Calculated properties

FeGaO4 (I41md), +0.8% biaxial strain in the (001) plane / PBEsol+DMFT / long-time d-shell moment in the paramagnet (maximum over sites): 2.856 μB / max. d-shell μ_inst: 3.123 μB
hexagonal AsC2Mn4Ni (P-6m2) / HSE / computed bandgap: 0.00 eV
orthorhombic silver thioarsenate (Ag3AsS4) (Pmn21) / GGA-PBEsol / mean atomic volume: 21.7 A^3/atom; vs expt.: volume = 22.33 Å³/atom (diffraction)
orthorhombic CoHf2Si4Ta (Pmm2) / r²SCAN / formation enthalpy: -0.34 eV per atom
Ta5W2 (R-3m) / HSE / mean atomic volume: 17.4 A^3/atom
monoclinic Ba2SnZn2 (C2/c) / r²SCAN / average distance from the Zn site to its 10 nearest neighbors: 3.308 Å
SrCu (R-3m), +0.75% biaxial strain in the (0001) plane / PET-OMat-S (machine-learned potential) / energy difference ΔE with respect to the unstrained lattice: 0.676 meV atom⁻¹ / average in-plane normal stress (+ tensile, − compressive): 0.465 GPa
tetragonal CuPt6Zr (P4/mmm) / DFT-LDA / average DOS within approximately ±0.2 eV of the Fermi level: 0.877 states/eV per atom
MnRe2O8 (P-3m1), +1.5% biaxial strain in the (0001) plane / r²SCAN+rVV10 (remark: not the ground state; doubtful) / c-axis lattice parameter: 5.622 Å / calculated density: 5.421 g/cm^3 / strain perpendicular to the (0001) plane: -4.946 %; vs expt.: unstrained MnRe2O8 (P-3m1): c = 6.075 Å (single crystal, 295 K, single-crystal X-ray diffraction); unstrained MnRe2O8 (phase not stated): density = 5.12 g/cm³
IBr3 (P-1), at 3 GPa / r²SCAN+D3(BJ) / mean atomic volume: 29.8 A^3/atom
Ga2SSe2 (C2/m) / GW (G0W0@r²SCAN) / computed bandgap: 1.07 eV
tetragonal Au4W (I4/mmm) / r²SCAN+D3(BJ)+SOC (remark: doubtful) / average DOS within approximately ±0.2 eV of the Fermi level: 0.465 states/eV per atom
monoclinic Ca3CuRh (P21/m) / r²SCAN / computed bandgap: 0.00 eV
orthorhombic Co4Fe4MnPt3 (Pmmm) / r²SCAN / bulk elastic modulus: 186 GPa
Ta2TiGe3C6 (P3m1) / HSE / computed bandgap: 0.00 eV
tetragonal CoNiY2 (P4/mmm) / v2-sregTM / total magnetic moment per atom: 0.19 Bohr magnetons per atom
In4N3P (Cm), +0.8% biaxial strain in the (001) plane / N12 / mean atomic volume: 17.7 A^3/atom
cubic Hf3NbRh12 (Im-3m), pressure: 2 GPa / GGA-PBEsol / mean atomic volume: 14.5 A^3/atom
cubic PtTa (Pm-3m) / r²SCAN / mean atomic volume: 16.9 A^3/atom
MnFe (Pm-3m) / PBEsol+DMFT / long-time d-shell moment in the paramagnet (maximum over sites): 1.966 μB / max. d-shell μ_inst: 2.678 μB
trigonal In2Pd4Zr3 (P-3m1) / MS1 / computed bandgap: 0.00 eV
triclinic C10H10Br2N2 (P-1), pressure: 3 GPa / DFT-LDA / hole conductivity effective mass (directional harmonic mean): 2.175 m_0
monoclinic copper indium telluride (CuInTe2) (Pm) / rev-vdW-DF2 (remark: doubtful: the cell is unstable against strain in DFT) / bulk elastic modulus: 23 GPa; vs expt.: CuInTe2 (chalcopyrite, I-42d): bulk modulus = 36 GPa
rhombohedral Cu3MgS2Se2 (R3m) / r²SCAN / formation enthalpy: -0.48 eV per atom
RbKHgSb (P-6m2) / WC / average DOS within approximately ±0.2 eV of the Fermi level: 0.455 states/eV per atom
monoclinic C4H6Se2 (P21/c) / PET-OMAD-S+D3(BJ) (machine-learned potential) (remark: doubtful: it relaxed to a cell whose proportions differ from the given one's by over 8%) / mean atomic volume: 11.3 A^3/atom
orthorhombic ytterbium(II) iodide (YbI2) (Pnma) / GGA-PBEsol (remark: doubtful) / length of lattice vector a: 11.90 Å / lattice parameter b: 4.523 Å / c-axis lattice parameter: 8.027 Å
rhombohedral Al2AsGa3P4 (R3m), keeping the Ga3Al2P4Sb lattice / r²SCAN / mean distance to the closest neighbouring atom: 2.412 Å / average distance from the As site to its 4 nearest neighbors: 2.461 Å
monoclinic Br3Zn (C2) / PET-OMat-S (machine-learned potential) / bulk elastic modulus: 4 GPa
orthorhombic BaCu2Se4Si (I222), ε = +1.6% along [100], all other strain components zero / HSE / mean distance to the closest neighbouring atom: 2.439 Å / shortest Ba–neighbor distance in the first coordination shell: 3.394 Å / maximum distance from Ba to its first-shell neighbors: 3.428 Å
rhombohedral HgK2Rb3Sb2 (R-3m) / r²SCAN / average DOS within approximately ±0.2 eV of the Fermi level: 0.565 states/eV per atom
tetragonal Al5Fe4Ni (P4/mmm) / rMS-RPBEl / total magnetic moment per atom: 0.19 Bohr magnetons per atom